First-principles data

Al4As2PSb (space group Pm) by LDA → cell volume per atom 23.1 Å3/atom
SrPdAuGe2 (space group F222) by PBEsol → density of electronic states g(E) within roughly 0.4 eV on either side of the Fermi level 0.449 states/eV per atom, enthalpy of mixing ΔH_mix from the I4/mmm end members SrPd2Ge2 and SrAu2Ge2 6.408 meV per atom
GeNiPdSi (space group Pmn2_1), (100) slab, slab thickness = 3.4 Å by PBE → vacuum work function 4.64 eV
B-Ta2O5 (space group C2/c), (001) surface, 5.4 Å film by PBEsol → E_vac − E_CBM 4.89 eV; vs experimental value: Ta2O5 (phase not stated): electron affinity 3.2 eV
rock-salt zirconium carbide (space group Fm-3m) by PBEsol → density of electronic states g(E) within roughly 0.4 eV on either side of the Fermi level 0.159 states/eV per atom, G_VRH 170.8 GPa, isotropic Young's modulus in the Voigt–Reuss–Hill (VRH) scheme 413.4 GPa, elastic stiffness c11 497.6 GPa, elastic stiffness c12 107.4 GPa, elastic stiffness c44 156.4 GPa; vs experimental value: shear modulus 170 GPa (single crystal), Young's modulus 390 GPa (293 K), C11 472 GPa (single crystal, 298 K, carbon-deficient, ZrC0.89 to ZrC0.94), C12 100 GPa (roughly, at room temperature, from phonon dispersion curves), C44 159 GPa (rock salt, single crystal)
CuSSeZn (space group P3m1), (11-20) slab, slab thickness = 7.6 Å by PBEsol → vacuum work function 5.71 eV
GeMoSi5W2 (space group Cm), neutral V_Si defect (next to 1 Ge, 1 Mo, 4 Si and 4 W), cell size N_atoms = 27 by PBE → mean outward NN displacement Δr around the defect -0.007 Å, displacement d_max of the most displaced host atom 0.136 Å
Pb3Se2Sn2Te3 (space group Imm2), (010) slab, slab thickness = 6.3 Å by PBEsol → calculated minimum vertical band gap 0.672 eV
Rh3Te2 (space group Cmcm), Br_Te defect (7-fold site), 25% Br doping by LAK → density of electronic states g(E) within roughly 0.4 eV on either side of the Fermi level 0.634 states/eV per atom
hexagonal titanium diboride by PBEsol → a-axis lattice constant 3.018 Å, lattice parameter c 3.185 Å, mass per unit volume 4.592 g/cm3, average nearest-neighbor distance ⟨dNN⟩ 1.949 Å, smallest interatomic separation 1.743 Å; vs experimental value: a = 3.03, c = 3.23 Å (AlB2 type), density 4.5 g/cm³ (whisker)
AgNaO (space group F-43m), (110) slab, slab thickness = 9.9 Å by PBEsol → average nearest-neighbor distance ⟨dNN⟩ 2.243 Å, z_max − z_min of the slab's atomic positions 8.218 Å, smallest interatomic separation 2.067 Å
TiTaRu2 (space group P4/mmm), (110) surface, 4.3 Å film by r2SCAN+rVV10 (remark: doubtful: it includes the strain energy of another functional's geometry) → surface energy σ 2.63 J m⁻²
delta-WN (space group P-6m2), neutral W vacancy, 36-atom cell, N-rich by PBEsol → ΔEf -3.25 eV
BrCu2Se (space group R3m) by PBEsol → density of electronic states g(E) within roughly 0.4 eV on either side of the Fermi level 0.516 states/eV per atom
merenskyite (palladium ditelluride), (10-10) slab, slab thickness = 14.0 Å by PBE → vacuum work function 4.74 eV
O4TaW (space group P-6m2), Nb_Ta defect, 1 out of 4 by optB88-vdW → density of electronic states g(E) within roughly 0.4 eV on either side of the Fermi level 0.331 states/eV per atom